Calculated properties

| compound | space group | system | theory | result | experimental value |
|---|---|---|---|---|---|
| LiPt7 | Fm-3m, cubic | -0.8% uniaxial strain along [110] | PET-OMat-S (machine-learned potential) | volume 15.1 Å³ per atom | unstrained LiPt7 (Fm-3m): volume = 14.41 Å³/atom (diffraction) |
| GeScSbSe2Te2 | I-4m2, tetragonal | +2.4% uniaxial strain along [001] | r²SCAN | mean transverse strain -0.195 % | - |
| TiGeSiO6 | P2, monoclinic | -1% uniaxial strain along [010] | optB88-vdW | calculated smallest direct gap 4.286 eV | - |
| ordered Ta0.25Nb0.75N | P-6m2, hexagonal | - | PBE | density of states within about 0.2 eV of the Fermi level 0.191 states/eV per atom | - |
| ordered Si0.5Ge2.5N4 | Pm, monoclinic | +1.6% biaxial strain in the (001) plane, other dimensions held | PBE | electron effective mass 0.25 electron masses | - |
| ordered HgSe0.25Te0.75 | R3m, rhombohedral | -4.5% biaxial strain in the (0001) plane | PBEsol | calculated band gap 0.00 eV | - |
| WMoS3Se | - | two-dimensional crystal, +0.8% uniaxial strain in its plane, at right angles to a shortest lattice vector | r²SCAN | hole mass (harmonic mean over directions) 2.469 m_e; energy relative to the unstrained cell 0.708 meV/atom; uniaxial stress, positive in tension 1.033 N/m | - |
| trigonal Se | - | +0.8% biaxial strain in the (0001) plane | PBE+D3(BJ) | volume 24.7 Å³ per atom | unstrained Se (P3221): volume = 27.10 Å³/atom (diffraction) |
| SrCaRu2O6 | Imm2, orthorhombic | - | SevenNet-l3i5 (machine-learned potential) | lowest optical phonon at the zone centre (negative if imaginary) 31.39 cm⁻¹ | - |
| Cs2HgSe | Fm-3m, cubic | on the lattice of Cs2HgTe | PBEsol | lowest optical phonon at the zone centre (negative if imaginary) 24.16 cm⁻¹; mean electronic relative permittivity 6.207; long-wavelength refractive index (mean over directions) 2.491; birefringence (extraordinary less ordinary index) 0.000 | - |
| HfNb2 | Fd-3m, cubic | - | WC | density of states within about 0.2 eV of the Fermi level 1.915 states/eV per atom | - |
| SiMoN2H4 | Amm2, orthorhombic | - | rev-vdW-DF2 | volume 10.8 Å³ per atom | - |